{"formula": "sanbornite (BaSi2O5)", "case": "at the r2SCAN+D4 geometry", "xc": "DFT-r2SCAN", "remark": "of the electrons alone, at long wavelengths", "index of refraction (n)": 1.63, "refractive index anisotropy (Δn)": 0.0288, "expt.": "refractive index = 1.617 (sanbornite (β, orthorhombic), at 589 nm, single value for biaxial crystal)"}
{"formula": "sanmartinite (ZnWO4)", "xc": "HSE06+D3", "remark": "of the electrons alone, at long wavelengths", "index of refraction (n)": 2.12, "refractive index anisotropy (Δn)": 0.133, "expt.": "refractive index = 2.19 (single crystal, at 633 nm)"}
{"formula": "alpha-CsCl", "sg": "Pm-3m, cubic", "case": "at the r2SCAN+D4 geometry", "xc": "DFT-r2SCAN", "remark": "of the electrons alone, at long wavelengths", "index of refraction (n)": 1.65, "refractive index anisotropy (Δn)": 0.000, "expt.": "refractive index = 1.712 (at 300 nm)"}
{"formula": "perovskite TbMnO3", "xc": "PBE+D3", "remark": "of the electrons alone, at long wavelengths", "index of refraction (n)": 2.96, "refractive index anisotropy (Δn)": 0.408}
{"formula": "bixbyite In2O3", "sg": "Ia-3, cubic", "case": "at the r²SCAN equilibrium geometry", "xc": "r2SCAN with independent particles and G0W0's gap, at 589 nm", "index of refraction (n)": 2.02, "refractive index anisotropy (Δn)": 0.000, "expt.": "refractive index = 2.08 (cubic, Tl2O3 type, at 589.3 nm)"}
{"formula": "kyawthuite (BiSbO4)", "sg": "C2/c", "xc": "PBE0", "remark": "of the electrons alone, at long wavelengths", "index of refraction (n)": 2.14, "refractive index anisotropy (Δn)": 0.113}
{"formula": "orthorhombic BaSm2ZnO5", "sg": "Pnma, orthorhombic", "xc": "HSEsol", "remark": "of the electrons alone, at long wavelengths", "index of refraction (n)": 2.03, "refractive index anisotropy (Δn)": 0.0237}
{"formula": "orthorhombic In2Te3", "sg": "Imm2, orthorhombic", "xc": "HSE06+D3", "remark": "of the electrons alone, at long wavelengths", "index of refraction (n)": 3.04, "refractive index anisotropy (Δn)": 0.0520}
{"formula": "phenakite-type Li2MoO4", "xc": "PBE+U", "remark": "of the electrons alone, at long wavelengths", "index of refraction (n)": 1.68, "refractive index anisotropy (Δn)": 0.00628}
{"formula": "1T-ZrS2", "sg": "P-3m1, trigonal", "xc": "r2SCANh", "remark": "of the electrons alone, at long wavelengths", "index of refraction (n)": 2.62, "refractive index anisotropy (Δn)": 0.829, "expt.": "refractive index = 1.74 (at 589 nm, least principal value)"}
{"formula": "tetragonal ZrSiO4", "sg": "I41/amd, tetragonal", "case": "at the r²SCAN equilibrium geometry", "xc": "r2SCAN with independent particles and G0W0's gap, at 589 nm", "index of refraction (n)": 1.86, "refractive index anisotropy (Δn)": 0.0557, "expt.": "refractive index = 1.92 (zircon, at 589 nm, 293 K), size of the birefringence = 0.059 (zircon, at 589 nm)"}
{"formula": "tetragonal TbPO4", "sg": "I41/amd, tetragonal", "xc": "DFT-r2SCAN", "remark": "of the electrons alone, at long wavelengths", "index of refraction (n)": 1.77, "refractive index anisotropy (Δn)": 0.101, "expt.": "refractive index = 1.866 (at 589 nm, along c)"}
{"formula": "chalcopyrite AgGaTe2", "case": "structure relaxed with r2SCAN+rVV10", "xc": "r2SCAN+rVV10 with independent particles and r2SCAN+rVV10's gap", "remark": "at long wavelengths", "index of refraction (n)": 3.22, "refractive index anisotropy (Δn)": 0.00562, "expt.": "refractive index = 3.3 (chalcopyrite), size of the birefringence = 0.017 (at 15000 nm)"}
{"formula": "orthorhombic KClO4", "xc": "revPBE+D3", "remark": "of the electrons alone, at long wavelengths", "index of refraction (n)": 1.48, "refractive index anisotropy (Δn)": 0.00534, "expt.": "refractive index = 1.4737 (orthorhombic)"}
{"formula": "trigonal Se", "sg": "P3221", "xc": "revPBE", "remark": "it relaxed far from the starting structure; of the electrons alone, at long wavelengths", "index of refraction (n)": 1.77, "refractive index anisotropy (Δn)": 0.963, "expt.": "refractive index = 2.737 (trigonal, class 32, single crystal, at 1150 nm, in the basal plane), size of the birefringence = 1.04 (trigonal)"}
{"formula": "Cu3CdTi4O12", "sg": "Im-3", "xc": "HSE06+D3", "remark": "of the electrons alone, at long wavelengths", "index of refraction (n)": 2.44, "refractive index anisotropy (Δn)": 0.000}
{"formula": "rock-salt PbTe", "xc": "r2SCAN+rVV10", "remark": "of the electrons alone, at long wavelengths", "index of refraction (n)": 4.82, "refractive index anisotropy (Δn)": 0.000, "expt.": "refractive index = 5.66 (at 10000 nm, 300 K)"}
{"formula": "rock-salt RbCl", "sg": "Fm-3m", "xc": "r2SCAN+D3", "remark": "of the electrons alone, at long wavelengths", "index of refraction (n)": 1.51, "refractive index anisotropy (Δn)": 0.000, "expt.": "refractive index = 1.4936 (cubic, at 589 nm)"}
{"formula": "orthorhombic CsPbBr3", "sg": "Pnma, orthorhombic", "xc": "r2SCAN+rVV10", "remark": "of the electrons alone, at long wavelengths", "index of refraction (n)": 2.03, "refractive index anisotropy (Δn)": 0.0582}
{"formula": "c-BAs", "case": "at the r²SCAN equilibrium geometry", "xc": "r2SCAN with independent particles and HSE06's gap, at long wavelengths", "index of refraction (n)": 2.91, "refractive index anisotropy (Δn)": 0.000, "expt.": "refractive index = 3.04 (zincblende, at 908 nm)"}
{"formula": "Ba3Sr2Ti5O15", "sg": "C2/m", "xc": "DFT-PBE", "remark": "of the electrons alone, at long wavelengths", "index of refraction (n)": 2.56, "refractive index anisotropy (Δn)": 0.00246, "expt.": "Ba0.6Sr0.4TiO3 (alloy, Pm-3m): refractive index = 2.2 (film, at 790 nm)"}
{"formula": "ilmenite MgTiO3", "xc": "PBE0", "remark": "of the electrons alone, at long wavelengths", "index of refraction (n)": 2.02, "refractive index anisotropy (Δn)": 0.229, "expt.": "refractive index = 2.19 (geikielite (hexagonal), mean index)"}
{"formula": "Ag2Mo2O7", "sg": "P-1", "xc": "DFT-PBEsol", "remark": "of the electrons alone, at long wavelengths", "index of refraction (n)": 2.57, "refractive index anisotropy (Δn)": 0.320}
{"formula": "tetragonal Ba9SrTi10O30", "sg": "P4, tetragonal", "xc": "PBE0", "remark": "of the electrons alone, at long wavelengths", "index of refraction (n)": 2.21, "refractive index anisotropy (Δn)": 0.109}
{"formula": "bismuthinite (Bi2S3)", "xc": "r2SCAN0", "remark": "of the electrons alone, at long wavelengths", "index of refraction (n)": 3.04, "refractive index anisotropy (Δn)": 0.661}
{"formula": "tetragonal BaNd2ZnO5", "sg": "I4/mcm, tetragonal", "xc": "DFT-PBEsol", "remark": "of the electrons alone, at long wavelengths", "index of refraction (n)": 2.21, "refractive index anisotropy (Δn)": 0.0221}
{"formula": "barite (BaSO4)", "case": "structure relaxed with r2SCAN+rVV10", "xc": "DFT-r2SCAN", "remark": "of the electrons alone, at long wavelengths", "index of refraction (n)": 1.66, "refractive index anisotropy (Δn)": 0.0156, "expt.": "refractive index = 1.637 (barite, single crystal, at 589 nm), size of the birefringence = 0.012 (barytes, at 589 nm, gamma minus alpha)"}
{"formula": "AlN", "xc": "DFT-PBE", "remark": "of the electrons alone, at long wavelengths", "index of refraction (n)": 2.13, "refractive index anisotropy (Δn)": 0.0518, "expt.": "refractive index = 2.15 (wurtzite, 300 K, infrared)"}
{"formula": "Sr2YTaO6", "sg": "P21/c", "xc": "B3LYP", "remark": "of the electrons alone, at long wavelengths", "index of refraction (n)": 1.96, "refractive index anisotropy (Δn)": 0.00901}
{"formula": "rock-salt NaF", "sg": "Fm-3m", "case": "on the r2SCAN structure", "xc": "DFT-PBEsol", "remark": "on the structure from r²SCAN, of the electrons alone, at long wavelengths", "index of refraction (n)": 1.38, "refractive index anisotropy (Δn)": 0.000, "expt.": "refractive index = 1.33 (average index)"}
{"formula": "tetragonal BaLa2ZnO5", "sg": "I4/mcm, tetragonal", "xc": "DFT-r2SCAN", "remark": "of the electrons alone, at long wavelengths", "index of refraction (n)": 2.11, "refractive index anisotropy (Δn)": 0.0288}
{"formula": "Na2SO4-V", "case": "at the r2SCAN+D4 geometry", "xc": "DFT-r2SCAN", "remark": "of the electrons alone, at long wavelengths", "index of refraction (n)": 1.48, "refractive index anisotropy (Δn)": 0.0147, "expt.": "refractive index = 1.477 (thenardite, at 589 nm), size of the birefringence = 0.015 (thenardite, single crystal, at 589 nm)"}